Al in #225 / CHGNet 0.3.0 (machine-learned potential) / longitudinal sound speed in the polycrystalline material 4.840 km s⁻¹ / transverse wave speed cT in a polycrystalline solid 1.856 km s⁻¹ / Debye characteristic temperature from elastic data 246.1 K [lab value: longitudinal speed of sound 6.32 km/s (at 5 MHz), transverse speed of sound 3.04 km/s (298 K), Debye temperature 428 K (low-temperature value)]
HgS in #216, on the lattice of HgSe / PBEsol / longitudinal sound speed in the polycrystalline material 2.821 km s⁻¹ / transverse wave speed cT in a polycrystalline solid 1.655 km s⁻¹ / Debye characteristic temperature from elastic data 177.9 K [lab value: unstrained HgS (cinnabar, P3121): longitudinal speed of sound 2.4 km/s, transverse speed of sound 1.27 km/s; unstrained HgS (phase not stated): Debye temperature 152 K (calorimetric, extrapolated to 0 K)]
AlIn₃Bi₄ in #215 / SevenNet-l3i5 (machine-learned potential) / longitudinal sound speed in the polycrystalline material 2.630 km s⁻¹ / transverse wave speed cT in a polycrystalline solid 1.167 km s⁻¹ / Debye characteristic temperature from elastic data 115.8 K
Fe3RhN in Pm-3m / MACE-MPA-0 (machine-learned potential) / longitudinal sound speed in the polycrystalline material 5.505 km s⁻¹ / transverse wave speed cT in a polycrystalline solid 3.019 km s⁻¹ / Debye characteristic temperature from elastic data 444.4 K
rock salt SnSe in #225 / PET-OMat-S (machine-learned potential) / longitudinal sound speed in the polycrystalline material 3.595 km s⁻¹ / transverse wave speed cT in a polycrystalline solid 1.952 km s⁻¹ / Debye characteristic temperature from elastic data 214.1 K [lab value: SnSe (Pnma): transverse speed of sound 1250 m/s (ultrasonic pulse echo); SnSe (orthorhombic Pnma): Debye temperature 206 K (single crystal, calorimetric, heat capacity); SnSe (α, Pnma): longitudinal speed of sound 2717 m/s]
fcc Ir in Fm-3m / PET-OMAD-S (machine-learned potential) / longitudinal sound speed in the polycrystalline material 5.675 km s⁻¹ / transverse wave speed cT in a polycrystalline solid 3.382 km s⁻¹ / Debye characteristic temperature from elastic data 462.1 K [lab value: longitudinal speed of sound 5380 m/s (fcc, 293 K), transverse speed of sound 3.14 km/s (cubic, 0 K), Debye temperature 420 K (cubic)]
Mg₄TiSiO₈ in #216 / MACE-MPA-0+D3(BJ) (machine-learned potential) / longitudinal sound speed in the polycrystalline material 9.111 km s⁻¹ / transverse wave speed cT in a polycrystalline solid 5.162 km s⁻¹ / Debye characteristic temperature from elastic data 791.1 K
CdHg₃Te₄ in #215 / AM05 / longitudinal sound speed in the polycrystalline material 2.828 km s⁻¹ / transverse wave speed cT in a polycrystalline solid 1.413 km s⁻¹ / Debye characteristic temperature from elastic data 144.3 K
CrTiN₂ in #123 / PBE / longitudinal sound speed in the polycrystalline material 9.180 km s⁻¹ / transverse wave speed cT in a polycrystalline solid 5.387 km s⁻¹ / Debye characteristic temperature from elastic data 846.6 K
CoMgTi₄O₈ in #216 / PET-OMat-S (machine-learned potential) / longitudinal sound speed in the polycrystalline material 7.235 km s⁻¹ / transverse wave speed cT in a polycrystalline solid 3.738 km s⁻¹ / Debye characteristic temperature from elastic data 558.6 K
CuAl2Se4 in Fd-3m / SevenNet-l3i5 (machine-learned potential) / longitudinal sound speed in the polycrystalline material 4.475 km s⁻¹ / transverse wave speed cT in a polycrystalline solid 2.066 km s⁻¹ / Debye characteristic temperature from elastic data 251.3 K
ReNb in #221, at 4 GPa / PET-OMat-S (machine-learned potential) / longitudinal sound speed in the polycrystalline material 5.644 km s⁻¹ / transverse wave speed cT in a polycrystalline solid 3.043 km s⁻¹ / Debye characteristic temperature from elastic data 398.7 K